Simulation summary

rhombohedral In$_{3}$Al$_{2}$P$_{5}$ in R3m / PET-OMat-S (machine-learned potential) / G$_{VRH}$ 36.33 GPa / isotropic Young's modulus in the Voigt–Reuss–Hill (VRH) scheme 92.27 GPa / elastic constant C$_{11}$ 120.4 GPa / elastic constant C$_{12}$ 42.48 GPa / elastic constant C$_{13}$ 35.24 GPa / elastic constant C$_{33}$ 134.9 GPa
trigonal CsZnInF$_{6}$ in P312 / r2SCAN+SOC / average volume per atom 19.2 Å³ per atom
orthorhombic Mn2YSi2 in Fmmm, no. 69 / PBEsol / net magnetic moment μ 0.67 Bohr magnetons per atom
cubic BAs / r2SCAN0 / calculated direct gap E$_{g}$,dir 4.838 eV [experiment: smallest direct gap 4.12 eV (zinc blende, 300 K, spectroscopic ellipsometry)]
SrGaAs in P3m1 / PET-OMat-S+D3(BJ) (machine-learned potential) / average volume per atom 25.3 Å³ per atom
rhombohedral Sr$_{4}$SnSe$_{5}$ in R$\bar{3}$m / HSE06 / lowest q = 0 optical phonon frequency ν$_{opt}$ (minus sign if imaginary) 28.26 cm⁻¹
ScSi2 in P21/m, on the lattice of TiSi2 / HSE06 / density of states within about 0.2 eV of the Fermi energy 0.272 states/eV per atom
LaAg2Al2 in I4/mmm, -0.75% biaxial strain in the (110) plane / LDA / average volume per atom 20.2 Å³ per atom
tetragonal VGeO$_{4}$ in I$\bar{4}$, -1% axial strain in the [001] direction / HISS / lowest q = 0 optical phonon frequency ν$_{opt}$ (minus sign if imaginary) 127.0 cm⁻¹
orthorhombic MgZr$_{3}$N in Pmmm, P = 4 GPa / PBEsol (remark: without LO-TO splitting) / maximum zone-center phonon frequency (no LO-TO splitting) 603 cm⁻¹
tetragonal Cu$_{2}$TlBSe$_{4}$ in I$\bar{4}$ / TASK (remark: doubtful) / electron effective mass 0.22 m0
GaAl6As7 in I-4m2 / r²SCAN / average volume per atom 22.9 Å³ per atom
cubic CrMn$_{2}$Ru in Fm$\bar{3}$m, keeping the CrMn$_{2}$Ni lattice / WC (remark: doubtful: a control may not isolate what it is meant to, or may not be quite as described) / net magnetic moment μ 1.00 Bohr magnetons per atom
Hf2TaSe4Te2 in P3m1 / vdW-DF-cx (remark: doubtful: it includes the strain energy of another functional's geometry) / formation enthalpy -0.99 eV/atom
trigonal BaCaAg$_{2}$As$_{2}$ in P$\bar{3}$m1, -2% equibiaxial strain in (11$\bar{2}$0) / HSE06 / average volume per atom 24.3 Å³ per atom
rhombohedral Y$_{3}$Sc$_{2}$Ga$_{2}$N$_{7}$ in R$\bar{3}$m / PBEsol / elastic constant C$_{13}$ 98.77 GPa / elastic constant C$_{33}$ 369.5 GPa / elastic constant C$_{44}$ 84.85 GPa / ν$_{H}$ 0.309 / longitudinal acoustic velocity (polycrystalline average) 7.150 km/s / polycrystalline shear wave velocity 3.761 km/s
tetragonal AuNi2CdN in P4/mmm, no. 123 / r2SCAN+rVV10 / average volume per atom 13.1 Å³ per atom
tetragonal Cs$_{2}$NbF$_{4}$ in I4/mmm / HSE06 (remark: without LO-TO splitting) / maximum zone-center phonon frequency (no LO-TO splitting) 396 cm⁻¹
cubic Sc$_{4}$PSe$_{3}$ in Pm$\bar{3}$m, +1% equibiaxial strain in (111) / HSE06 / E$_{strained}$ − E$_{unstrained}$ 1.827 meV per atom / average in-plane stress (σ$_{xx}$ + σ$_{yy}$)/2 (tensile > 0) 1.459 GPa
tetragonal Ni$_{5}$GeAl in P4/mmm / r²SCAN / mass density 7.767 g/cm^3 / mean NN distance 2.396 Å / lattice parameter a 3.650 Å / cell parameter along the c axis 6.306 Å / mean bond length between the Al site and its 8 nearest neighbours 2.373 Å
Ce3Tl3Se2STe3 in Cm / PBEsol / average volume per atom 31.6 Å³ per atom
tetragonal AlInSe$_{2}$ in P4/mmm / MACE-MPA-0 (machine-learned potential) / average volume per atom 23.5 Å³ per atom
orthorhombic perovskite MgTiO$_{3}$ in Pnma / PBEsol / calculated direct gap E$_{g}$,dir 2.473 eV [experiment: MgTiO3 (R-3): band gap 3.7 eV (298 K)]
B2 CoFe, -1.2% equibiaxial strain in (110) / MEAM (force field) / lowest q = 0 optical phonon frequency ν$_{opt}$ (minus sign if imaginary) 281.9 cm⁻¹